Computed values

Formula & Space group & Case & Method & Remark & Result & experiment \\
\hline
GeSi$_5$ & Pm, #6 & gallium-on-silicon substitution (GaSi) (site 1 of 10), 5% Ga doping & DFT (PBEsol) & - & a 6.707 angstrom; b-axis length 3.880 angstrom; lattice parameter c 9.539 angstrom; average distance from the impurity site to the 4 nearest atoms 2.407 angstrom; lattice volume change on a per-atom basis 0.694 % & - \\
LaB6 & Pm-3m & (110) surface, 14.7 Å film & PBE+D3 & - & work function Φ 5.04 eV & work function = 2.65 eV (single crystal, (110) face, 300 K, field-emission retarding potential) \\
indium(II) sulfide (InS) & P6$_3$/mmc, #194 & two-dimensional (2D) nanosheet, 2 ML & PBE+D3 & - & ionization potential 5.97 eV & - \\
Al$_2$SeTe & R3m, #160 & neutral aluminum vacancy (VAl) (next to 1 Al and 3 Te), relative to the pure elements, supercell of 52 atoms & PBE+D3(BJ) & - & formation energy 1.90 eV & - \\
beta-LiPb & Pm-3m & - & r²SCAN+D3(BJ) & - & DOS within ~0.2 eV of E$_F$ 0.320 states/eV per atom; mean Fermi speed 15.01 10⁵ m/s & - \\
(100)-oriented S$_2$Se$_3$Zn$_5$ surface & I-4m2, #119 & t$_{film}$ = 4.0 Å & DFT (PBE) & - & calculated bandgap 2.45 eV & ZnS0.4Se0.6 (alloy, F-43m): band gap = 2.83 eV (film, optical transmittance) \\
BRh$_3$Sc & Pm-3m, #221 & - & DFT-LDA & - & DOS within ~0.4 eV of E$_F$ 0.521 states/eV per atom & - \\
diarsenic triselenide (As$_2$Se$_3$) & P2$_1$/c, #14 & two-dimensional (2D) nanosheet, 1 ML & SevenNet-l3i5+D3(BJ) (machine-learned potential) & - & cleaving energy 0.41 J m-2 & - \\
SiO2 & - & (010) film, about 9 Å thick, with Se for the outermost O & DFT-LDA & - & ionization potential 5.91 eV & - \\
BiI$_6$Sb & R3, #146 & two-dimensional (2D) nanosheet, 1 ML & PBE+D3(BJ) & - & E$_f$ -0.66 eV/atom & - \\
(0001)-oriented D024 Ni$_3$Ti surface & - & t$_{film}$ = 10.4 Å & r²SCAN+rVV10 & doubtful & DOS within ~0.2 eV of E$_F$ 0.525 states/eV per atom & - \\
AlInO$_3$ & R32, #155 & - & DFT (PBEsol) & - & calculated bandgap 2.47 eV & - \\
Na$_2$NbO$_6$Ta & R3, #146 & - & DFT (PBEsol) & - & atomic volume 11.9 Å³ per atom & - \\
K2Au3 & Immm & (100) surface, 9.7 Å film & optB86b-vdW & doubtful & work function Φ 3.00 eV & - \\
S$_3$Se$_2$Te$_3$Zn$_8$ & Pm, #6 & - & PET-MAD-S 1.6 (machine-learned potential) & - & atomic volume 23.6 Å³ per atom & - \\
Pd2GeSi & P21/m & (010) surface, 6.9 Å film & DFT (PBEsol) & - & DOS within ~0.2 eV of E$_F$ 0.356 states/eV per atom & - \\
Co$_2$IrTa & P4/mmm, #123 & palladium-on-iridium substitution (PdIr), on 1 of 8 sublattice sites & DFT (PBE) & - & DOS within ~0.4 eV of E$_F$ 0.883 states/eV per atom & - \\
GaInLa$_2$O$_6$ & R-3, #148 & - & revPBE & - & E$_f$ -2.53 eV/atom & - \\
aluminum(III) oxide (Al$_2$O$_3$) & R-3, #148 & neutral oxygen vacancy (VO), Al-rich environment, 40 atoms per supercell & r2SCAN meta-GGA & - & formation energy 1.90 eV & - \\
ilmenite NiTiO3 & R-3 & - & r2SCAN meta-GGA & not the ground state & calculated widest DOS gap near the Fermi level E$_F$ 2.163 eV; calculated electronic gap between occupied and empty levels 2.163 eV & - \\
(10-10)-oriented h-magnesium monoxide surface & P6$_3$/mmc, #194 & t$_{film}$ = 15.1 Å & HSE06@PBE & - & ionization potential 6.53 eV & MgO (Fm-3m): ionisation energy = 6.7 eV (MIES) \\
S$_2$SeZn$_3$ & P3m1, #156 & neutral native zinc interstitial (Zn$_{\mathrm{i}}$), relative to the pure elements, supercell of 36 atoms & DFT-LDA & - & formation energy 3.04 eV & - \\
AsCoP & P2$_1$, #4 & - & DFT (PBE) & - & a 5.753 angstrom; b-axis length 5.736 angstrom; lattice parameter c 5.816 angstrom; ρ$_{calc}$ 6.304 g cm⁻³; mean nearest-neighbor separation 2.273 angstrom; lattice angle β of the conventional cell 115.2 ° & - \\
K$_4$NO$_{11}$Sb$_2$Ta$_2$ & Pm, #6 & dopants far apart & DFT-LDA & doubtful: it includes the strain energy of another functional's geometry & E(pair) − E(isolated defects) -0.062 eV & - \\